crystal; symmetry; method; remark; result; expt.
cubic zirconium nitride; -; LDA; -; "density 7.514 g/cm³; mean distance to the nearest neighbour 2.265 Å; lattice constant a 4.531 Å; mean distance from the Zr site to its 6 nearest neighbours 2.265 Å"; density 7.1 g/cm³, a = 4.578 Å
Hf1 O3 Zn1; No. 161; PBEsol; -; "density 8.427 g/cm³; mean distance to the nearest neighbour 2.001 Å; lattice constant a 5.277 Å; mean distance from the Hf site to its 6 nearest neighbours 2.086 Å"; -
As1 P2; No. 205; PBE+D3(BJ); -; "density 4.132 g/cm³; mean distance to the nearest neighbour 2.268 Å; lattice constant a 6.037 Å; shortest distance from As to another atom 2.557 Å"; -
Bi1 Fe1 O6 Sn1 Sr1; No. 216; PBEsol; not the ground state; "density 7.076 g/cm³; mean distance to the nearest neighbour 2.093 Å; lattice constant a 8.105 Å; mean distance from the Sn site to its 12 nearest neighbours 2.871 Å"; -
Ga3LuO6; Cm; PBE; -; "density 6.310 g/cm³; mean distance to the nearest neighbour 1.898 Å; lattice constant a 11.81 Å; lattice constant b 3.256 Å; lattice constant c 7.013 Å; β of the conventional cell 110.4 °"; -
Al1 Ga1 O3; No. 155; LDA; -; "density 5.387 g/cm³; mean distance to the nearest neighbour 1.883 Å; lattice constant a 4.854 Å; lattice constant c 13.12 Å; mean distance from the Ga site to its 6 nearest neighbours 1.981 Å"; -
sodium phosphide; No. 225; PBEsol; -; "density 1.997 g/cm³; mean distance to the nearest neighbour 2.999 Å; lattice constant a 6.927 Å; mean distance from the P site to its 8 nearest neighbours 2.999 Å"; Na3P (hexagonal, P63/mmc): density 1.74 g/cm³ (calculated density)
rocksalt niobium carbide; No. 225; PBE; -; "density 7.769 g/cm³; mean distance to the nearest neighbour 2.238 Å; lattice constant a 4.476 Å; mean distance from the Nb site to its 6 nearest neighbours 2.238 Å"; density 7.788 g/cm³, a = 4.47 Å (fcc, 298 K)